## ordered ScHf$_{0.5}$Zr$_{1.5}$Al$_{3}$ (space group C2, No. 5)
GGA-PBEsol results
remark: doubtful: it relaxed to a cell whose proportions differ from the given one's by over 8%
volume: 18.7 Å³/atom

## Ti$_{4}$Si$_{3}$O (space group Cmmm, No. 65)
GGA-PBEsol results
density of states within about 0.2 eV of the Fermi level: 0.651 states/eV per atom

## ZnSnO$_{3}$ (space group I4/mcm, No. 140)
M06-2X results
theoretical smallest direct gap: 5.506 eV
experimental value: ZnSnO3 (R-3): optical gap = 3.7 eV (at an unstated temperature, by optical absorption)

## GaAl$_{4}$N$_{2}$Sb$_{3}$ (space group R3m, No. 160)
mBEEF results
density of states within about 0.2 eV of the Fermi level: 0.158 states/eV per atom

## PbGe$_{3}$SSe$_{3}$ (space group Cm, No. 8), uniaxially strained by -2.25% along [010]
GGA-PBEsol results
energy relative to the unstrained cell: 2.694 meV/atom
uniaxial stress, positive in tension: -1.638 GPa

## GaI$_{2}$ (space group Cm, No. 8)
HSE results
theoretical smallest direct gap: 3.224 eV
hole mass (harmonic mean over directions): 0.947 m_e

## MgPd$_{5}$Ag$_{2}$ (space group I4/mmm, No. 139)
r²SCAN+rVV10 results
density of states within about 0.2 eV of the Fermi level: 0.706 states/eV per atom

## Ca$_{5}$Ir$_{3}$S$_{12}$ (space group P$\bar{6}$2m, No. 189), uniaxially strained by +0.8% along [1$\bar{1}$00]
MACE-MPA-0 (machine-learned potential) results
energy relative to the unstrained cell: 0.178 meV/atom
uniaxial stress, positive in tension: 0.346 GPa

## In$_{2}$CF$_{2}$ (space group P$\bar{3}$m1, No. 164)
GGA-PBEsol results
volume: 13.1 Å³/atom

## SnO (space group Pmn2$_{1}$, No. 31), under +2.25% shear between [100] and [001]
HSE06+D3(BJ) results
mean electron effective mass: 0.34 m_e

## InAl3N3As (space group Cm)
GGA-PBEsol results
density: 3.962 g/cm³
mean distance to the nearest neighbour: 1.968 Å
β of the conventional cell: 115.0 °

## Nb$_{5}$B$_{6}$ (space group Cmmm, No. 65), (001) in-plane biaxial strain of +1%, no out-of-plane cell relaxation
r²SCAN results
mean distance to the nearest neighbour: 2.113 Å
shortest distance from Nb to its first shell of neighbours: 2.382 Å
longest distance from Nb to its first shell of neighbours: 2.609 Å